DFT results

MACE-MPA-0 (machine-learned potential) run on monoclinic Sc4Ag2MgCu in C2/m, no. 12, 2/2 superlattice finished: shear modulus (Hill average) = 28.14 GPa, Young's modulus (Hill average) = 73.57 GPa, Poisson's ratio (Hill average) = 0.307, longitudinal speed of sound in a polycrystal = 4.508 km/s, transverse speed of sound in a polycrystal = 2.378 km/s, elastic Debye temperature = 290.8 K
DFT-HSE06 run on trigonal ordered Hf0.5Zr0.5CuGa in P-3m1, no. 164, 1/1 superlattice finished: volume = 16.5 Å³ per atom
SevenNet-0 (machine-learned potential) run on hexagonal CaFe2Ni3 in P6/mmm, no. 191 finished: elastic constant C44 = 51.88 GPa, Poisson's ratio (Hill average) = 0.317, longitudinal speed of sound in a polycrystal = 5.587 km/s, transverse speed of sound in a polycrystal = 2.893 km/s, elastic Debye temperature = 396.3 K
TM run on tetragonal scheelite BiVO4 finished: volume = 12.7 Å³ per atom; vs experimental value: BiVO4 (Pbcn): volume = 13.44 Å³/atom (diffraction)